Computed values

With PBEsol+DMFT at 600 K, we obtain for CsCoBr3 (cesium cobalt bromide) [P6_3/mmc] (double counting: following, kelvin: 600) a magnetic-ion contribution to the states at the poorer edge of that gap of 75 %.

Calculations on CsAgF4 [I4/mcm] with r²SCANh yield a theoretical bandgap energy of 3.6 eV.

With r²SCAN+U, we obtain for MnFeO2 [P-4m2] a highest magnetic moment on any atom of 4.02 μ_B, a saturation magnetic polarisation Js of 0.23 T and an energy gain of the FM state over the most stable alternative spin configuration of -155 meV per magnetic atom.

Calculations on CuP2 [P21/c] with HSE06 yield a theoretical bandgap energy of 1.5 eV. In the lab, it shows a band gap of 1.51 eV (optical absorption edge at room temperature).

Calculations on UB2C [R-3m] with PBE yield a mass density of 10.25 g/cm³, an energy above the lowest-energy combination of other phases of 53 meV per atom, an atomisation energy per atom of 7.04 eV per atom and a total DOS at the Fermi energy of 0.63 per eV per atom.

With PBEsol+DMFT at 600 K with a fixed double counting, paramagnetic, we obtain for the Y-Co-Sn compound YCoSn [Pnma] (double counting: fixed, kelvin: 600) a DMFT gap in the paramagnetic phase of 0.0 eV, a ratio of the DMFT effective mass to the band mass of 1.5, a DMFT Sommerfeld coefficient Cel/T per formula unit of 9.8 mJ/(mol K²), a max. long-lived local moment mz (DMFT, PM phase) of 0.4 μ_B and a largest single-axis instantaneous local moment from dynamical mean-field theory of 1.50 μ_B.

Calculations on the Rb-Na-Au-Bi compound Rb2NaAu3Bi2 [R3m] with r²SCAN with spin-orbit coupling yield a signed inversion gap at the r2SCAN level (positive if normal, negative if inverted) of 0.44 eV.

Calculations on hexagonal Li3P with AFQMC on the volume (with the RPA's size correction and r²SCAN's curve) yield a B0 (AFQMC) of 41 GPa and a volume from auxiliary-field quantum Monte Carlo of 14.53 Å3/atom. Experimentally, it has a bulk modulus of 30 GPa (hexagonal Na3As-type, powder, 300 K, XRD pressure-volume data) and a volume of 14.63 Å³/atom (167 K, diffraction).

Calculations on Cu2NiO3 [Pmmn] with r²SCAN yield a mass density of 6.64 g/cm³ and an atomisation energy per atom of 4.35 eV per atom.

Calculations on Ra2MnPoO6 [Fm-3m] with r²SCAN+U yield a mass density of 9.17 g/cm³ and an energy above the lowest-energy combination of other phases of 59 meV per atom.

Calculations on NaCu2F6 (sodium copper fluoride) [Imma] with r²SCAN yield a theoretical bandgap energy of 0.0 eV.

Calculations on La4Sn2BrCl3 [P-3m1] with r²SCAN+rVV10 yield a mass density of 5.15 g/cm³, an energy above the lowest-energy combination of other phases of 25 meV per atom and an atomisation energy per atom of 4.81 eV per atom.

With the Wannier-Mott model (on r²SCAN's masses and permittivity), we obtain for Sr5As3H [P6_3/mcm] (remark: by the Wannier-Mott model) a theoretical binding energy of the exciton associated with the optical gap of 0.03 eV.

Calculations on NaLaScNbO6 [C2/m] with r²SCAN yield a mass density of 5.15 g/cm³, an energy above the lowest-energy combination of other phases of -11 meV per atom and an atomisation energy per atom of 6.56 eV per atom.

With HSE06, we obtain for NaFePO5 [P1] a V/N of 13 Å3/atom.

With r²SCAN, we obtain for La(AsF6)F2 [C2/c] a V/N of 18 Å3/atom.